Q: What does LAK give for GeGa₂Te₄ [R3m] (remark: doubtful)?
A: The density of states within about 0.2 eV of the Fermi level is 0.193 states/eV per atom.

Q: What does PET-OMAD-S (machine-learned potential) give for CaGa₂P₂ [P6₃/mmc]?
A: The lowest optical phonon at the zone centre (negative if imaginary) is 58.52 cm⁻¹.

Q: What does PBE+D3(BJ) give for WReTe₄ [Cm] (at p = 3 GPa)?
A: The density of states within about 0.2 eV of the Fermi level is 0.414 states/eV per atom.

Task: estimate the PBEsol result for cubic cesium hexafluoroaluminate [Fm3̄m] ([111] axis strained uniaxially by -1%).
Answer: mean electron effective mass 0.43 m_e

Task: estimate the PBE result for a sheet of TaS2.
Answer: lattice constant a 3.341 Å, mean distance to the nearest neighbour 2.484 Å and height between the outermost atoms 3.130 Å

Experimentally, ZrO2 (phase not stated) has a band gap of 5.8 eV (gate oxide).
Task: estimate the PBE result for ferroelectric orthorhombic zirconia (+2.4% uniaxial deformation along [001], cell otherwise fixed).
Answer: calculated band gap 3.82 eV

Task: estimate the MACE-MPA-0 (machine-learned potential) result for PbZnSe₂ [P6̄m2] (remark: doubtful: it includes the strain energy of another functional's geometry).
Answer: formation energy -0.43 eV/atom

Q: What does PBE give for ordered Ta₀.₅Nb₀.₅ [R3̄m]?
A: The volume is 18.7 Å³/atom.

Task: estimate the r2SCAN result for RuMn₃Te₈ [R3̄].
Answer: net magnetic moment 0.73 μB/atom

Q: What does r2SCAN+D3(BJ) give for AlB₅N₆ [P3m1] ([11̄00] axis strained uniaxially by -2%)?
A: The calculated smallest direct gap is 4.929 eV.

Task: estimate the mBJ result for PZT 50/50 (Pb₂ZrTiO₆) [P4/mmm] (at p = 9 GPa) (remark: doubtful).
Answer: mean electron effective mass 0.99 m_e

Task: estimate the r2SCAN result for Ir₂Cu₃Al₃ [C2/m] (remark: doubtful).
Answer: lattice constant c 6.336 Å

Q: What does PBEsol give for ordered InCl₀.₇₅Br₀.₂₅ [P4/mmm] (remark: doubtful)?
A: The hole mass (harmonic mean over directions) is 0.180 m_e.

Q: What does PBE give for Ga₂AsBi [R3m] (remark: doubtful)?
A: The Drude plasma energy (mean over directions) is 1.559 eV and the Drude plasma energy (in the basal plane) is 1.740 eV.

In the lab, GaAs (P63mc) shows a highest zone-centre phonon of 267 cm⁻¹ (nanostructure, Raman scattering at room temperature).
Task: estimate the LDA result for wurtzite gallium arsenide [P6₃mc] ([112̄0] axis strained uniaxially by -0.75%) (remark: without LO-TO splitting).
Answer: highest zone-center phonon frequency 277 cm-1

Q: What does r2SCAN give for wurtzite SiGe [P63mc]?
A: The volume is 21.4 Å³/atom.

Q: What does PBEsol give for ordered Al₀.₂₅Ga₀.₇₅P [P4̄3m] (-1.2% equibiaxial strain in (001))?
A: The static dielectric constant is 12.0.

Q: What does PBE0@PBE give for ordered MoS₀.₇₅Se₁.₂₅ [P3m1] (-1.6% equibiaxial strain in (0001))?
A: The calculated smallest direct gap is 2.608 eV.

Q: What does PBE give for Ca₅CdO₆ [Cm] ([100] axis strained uniaxially by -1.5%) (remark: doubtful)?
A: The hole mass (harmonic mean over directions) is 1.957 m_e.

Task: estimate the LDA result for PtCuSn2 [P-3m1] (-1% biaxial strain in the (0001) plane).
Answer: density of states within about 0.2 eV of the Fermi level 0.323 states/eV per atom, mean Fermi velocity 10.10 10⁵ m/s, energy relative to the unstrained cell 2.311 meV/atom and mean in-plane stress, positive in tension -1.948 GPa

Task: estimate the PBEsol result for Pd2AlSi2 [P-3m1].
Answer: formation energy -0.41 eV/atom

Task: estimate the PBE+D3(BJ)+SOC result for RbGaCuN₂ [P4̄m2] (+3% uniaxial deformation along [001], cell otherwise fixed).
Answer: calculated band gap 0.00 eV

Task: estimate the PBE result for Co₂NiAs [I4̄].
Answer: net magnetic moment 0.27 μB/atom

Q: What does LDA+SOC give for TaZrCN [P3m1] ([11̄00] axis strained uniaxially by +2.4%)?
A: The density of states within about 0.2 eV of the Fermi level is 0.699 states/eV per atom and the mean Fermi velocity is 2.981 10⁵ m/s.

Q: What does PBE+U give for Cu₂CoF₅ [C2/c]?
A: The net magnetic moment is 0.50 μB/atom.

Task: estimate the BLYP result for SnSiGe₂O₈ [P1̄] (+1% equibiaxial strain in (001), other strain components zero).
Answer: hole mass (harmonic mean over directions) 1.525 m_e, energy relative to the unstrained cell 2.262 meV/atom and mean in-plane stress, positive in tension 3.945 GPa

Task: estimate the LDA result for ordered Ge₀.₂₅Si₀.₇₅O₂ [C2/m].
Answer: shortest distance from Si to its first shell of neighbours 1.756 Å and longest distance from Si to its first shell of neighbours 1.827 Å

Q: What does MACE-MPA-0 (machine-learned potential) give for GeTiO₄ [P6̄m2]?
A: The volume is 23.1 Å³/atom.

Task: estimate the PBEsol result for ordered Mg₀.₄Zn₀.₆O [I4̄m2].
Answer: volume 11.9 Å³/atom

Q: What does PBEsol give for Ti₂Nb₂CN₃ [Pmmm] (-1% equibiaxial strain in (100))?
A: The lattice constant a is 3.075 Å, the lattice constant b is 4.267 Å, the lattice constant c is 6.073 Å, the density is 6.993 g/cm³, the mean distance to the nearest neighbour is 2.134 Å and the shortest distance from Nb to its first shell of neighbours is 2.133 Å.

Task: estimate the LDA result for SnSi5 [Cmc21].
Answer: lowest optical phonon at the zone centre (negative if imaginary) 37.38 cm⁻¹

Q: What does PBEsol give for Na4RuIrO6 [C2]?
A: The lattice constant a is 5.425 Å, the lattice constant b is 9.390 Å, the lattice constant c is 5.589 Å, the density is 5.946 g/cm³, the mean distance to the nearest neighbour is 2.104 Å and the β of the conventional cell is 109.2 °.